{"compound": "SnAgPdHf", "space_group": "F-43m, #216", "method": "PET-OMat-S (machine-learned potential)", "volume [Å³/atom]": 19}
{"compound": "Nb3CN2", "space_group": "I4/mmm, #139", "method": "PBEsol", "density of states within about 0.2 eV of the Fermi level [states/eV per atom]": 0.440, "shear modulus (Hill average) [GPa]": 173.6, "Young's modulus (Hill average) [GPa]": 441.3, "elastic constant C11 [GPa]": 559.2, "elastic constant C12 [GPa]": 297.7, "elastic constant C13 [GPa]": 118.7}
{"compound": "ZnSiN2", "space_group": "P3m1, #156", "system": "at 3 GPa", "method": "r2SCAN", "volume [Å³/atom]": 10}
{"compound": "Cu2AgSbS4", "space_group": "I-42m, #121", "method": "r2SCAN", "elastic constant C44 [GPa]": 27.68, "Poisson's ratio (Hill average)": 0.358, "longitudinal speed of sound in a polycrystal [km/s]": 4.520, "transverse speed of sound in a polycrystal [km/s]": 2.124, "elastic Debye temperature [K]": 258.6}
{"compound": "Mg3Zn5S8", "space_group": "P3m1", "method": "PBEsol", "remark": "without LO-TO splitting", "highest zone-center phonon [cm-1]": 419}
{"compound": "ordered Cd0.625Hg0.375S", "space_group": "P3m1, #156", "system": "-2% biaxial strain in the (0001) plane", "method": "Stillinger-Weber (force field)", "energy relative to the unstrained cell [meV/atom]": 8.233, "mean in-plane stress, positive in tension [GPa]": -2.719}
{"compound": "Rh2ZrSc", "space_group": "Fm-3m, #225", "method": "MS2", "density of states within about 0.2 eV of the Fermi level [states/eV per atom]": 0.802, "mean Fermi velocity [10⁵ m/s]": 4.215}
{"compound": "AgAlGeSeS3", "space_group": "P1", "method": "WC", "remark": "doubtful", "hole mass (harmonic mean over directions) [m_e]": 1.628}
{"compound": "Cu8Ru3Ni", "space_group": "P-3m1, #164", "system": "on the lattice of Co3NiCu8", "method": "PBEsol", "calculated band gap [eV]": 0.0}
{"compound": "Ni2GeSb", "space_group": "P-6m2", "method": "r2SCAN+rVV10", "mean Fermi velocity [10⁵ m/s]": 6.605}
{"compound": "SnAuSb", "space_group": "F-43m, #216", "method": "r2SCAN", "formation energy [eV/atom]": 0.0}
{"compound": "SiO2", "space_group": "Cc, #9", "method": "RPA@r2SCAN", "formation energy [eV/atom]": -3.0, "lab value": "formation enthalpy = -907.4 kJ/mol (298.15 K, assessed thermochemical data)"}
{"compound": "Ti4BN3", "space_group": "Pm-3m, #221", "system": "on the lattice of Hf4BN3", "method": "PBEsol", "density of states within about 0.2 eV of the Fermi level [states/eV per atom]": 0.460}
{"compound": "GeSn4SeTe4", "space_group": "I4mm, #107", "method": "r2SCAN+rVV10", "volume [Å³/atom]": 30}
{"compound": "Al2MoTi2", "space_group": "C2/m, #12", "method": "PET-MAD-S 1.6 (machine-learned potential)", "lowest optical phonon at the zone centre (negative if imaginary) [cm⁻¹]": 158.9}
{"compound": "MgLuScIn", "space_group": "F-43m", "system": "on the lattice of MgLaScIn", "method": "SG4", "density of states within about 0.2 eV of the Fermi level [states/eV per atom]": 0.835, "mean Fermi velocity [10⁵ m/s]": 3.168}